Simulation summary

Crystal; Symmetry; Case; Method; Result; experiment
ordered GaP₀.₈₇₅Sb₀.₁₂₅; I4̄2m; (001) in-plane biaxial strain of +0.8%; DFT-HSE06; "lattice constant a 5.585 Å; lattice constant c 22.00 Å; density 4.338 g/cm³; mean distance to the nearest neighbour 2.390 Å; shortest distance from Sb to its first shell of neighbours 2.570 Å; longest distance from Sb to its first shell of neighbours 2.570 Å"; -
TeI4; I41/amd; +0.75% uniaxial strain along [001]; r2SCAN+D3(BJ); "lattice constant a 16.95 Å; lattice constant c 11.94 Å; density 4.919 g/cm³; mean distance to the nearest neighbour 2.870 Å; shortest distance from Te to its first shell of neighbours 2.774 Å; longest distance from Te to its first shell of neighbours 2.788 Å"; unstrained TeI4 (tetragonal, I41/amd): a = 16.12, c = 11.2 Å (X-ray diffraction), density 5.7 g/cm³
ordered In₀.₆Ga₀.₄As₀.₂Sb₀.₈; Imm2; -; DFT-r2SCAN; "lattice constant a 4.448 Å; lattice constant b 4.456 Å; lattice constant c 31.57 Å; density 5.551 g/cm³; mean distance to the nearest neighbour 2.707 Å"; -
MnPd₆Ta; P4/mmm; -; DFT-PBEsol; "lattice constant a 3.888 Å; lattice constant c 7.765 Å; density 12.37 g/cm³; mean distance to the nearest neighbour 2.734 Å; shortest distance from Mn to its first shell of neighbours 2.749 Å; longest distance from Mn to its first shell of neighbours 2.766 Å"; -
C₃Ge₄Si; R3m; -; DFT-r2SCAN; "lattice constant a 3.488 Å; lattice constant c 34.50 Å; density 4.860 g/cm³; mean distance to the nearest neighbour 2.000 Å"; -
SSn₃; Pmm2; -; DFT-r2SCAN; "lattice constant a 4.240 Å; lattice constant b 5.865 Å; lattice constant c 4.359 Å; density 5.947 g/cm³; mean distance to the nearest neighbour 2.806 Å; shortest distance from Sn to its first shell of neighbours 2.657 Å"; -
C₈H₆N₂O₂S₄; P1̄; at p = 1 GPa; HSE06+D3; "lattice constant a 4.690 Å; lattice constant b 5.422 Å; lattice constant c 10.46 Å; density 1.851 g/cm³; mean distance to the nearest neighbour 1.291 Å; shortest distance from S to its first shell of neighbours 1.627 Å"; C8H6N2O2S4 (P-1): a = 4.733, b = 5.627, c = 10.879 Å (single crystal, 298 K, single-crystal X-ray diffraction, on the paper's own axes)
Nb12O29; C2/m; -0.8% biaxial strain in the (100) plane; DFT-r2SCAN; "lattice constant a 20.88 Å; lattice constant b 3.786 Å; lattice constant c 15.63 Å; density 4.591 g/cm³; mean distance to the nearest neighbour 1.862 Å; shortest distance from O to its first shell of neighbours 1.751 Å"; Nb12O29 (C2/m): a = 20.717 Å (diffraction, on the paper's own axes)
Cu₉EuSn₄; I4/mcm; -; PBE+U; "lattice constant a 8.720 Å; lattice constant c 12.52 Å"; -
C6H6Cl6FeO9Ru2; P-1; at 0.5 GPa; r2SCAN+rVV10; "lattice constant a 6.644 Å; lattice constant b 11.60 Å; lattice constant c 12.30 Å; density 2.565 g/cm³; mean distance to the nearest neighbour 1.410 Å; shortest distance from H to its first shell of neighbours 0.974 Å"; C6H6Cl6FeO9Ru2 (P-1): a = 6.91, b = 11.773, c = 12.556 Å (single crystal, 120 K, single-crystal X-ray diffraction, on the paper's own axes)
CoNi₃Si₄Ti₄; Pm; ε_[010] = -3%, uniaxial; DFT-r2SCAN; "lattice constant a 6.187 Å; lattice constant b 3.533 Å; lattice constant c 7.024 Å; density 5.828 g/cm³; mean distance to the nearest neighbour 2.362 Å; shortest distance from Ti to its first shell of neighbours 2.551 Å"; -
YLuCr2O8; I-4m2; no spin; DFT-r2SCAN; "lattice constant a 7.069 Å; lattice constant c 6.223 Å; density 5.296 g/cm³; mean distance to the nearest neighbour 1.798 Å"; -